Simulation summary

At the r²SCAN level, Be₂Nd₂SiO₇ (space group #113) shows a volume of 11.3 Å³ per atom. In experiments on it, the volume is 11.31 Å³/atom (diffraction).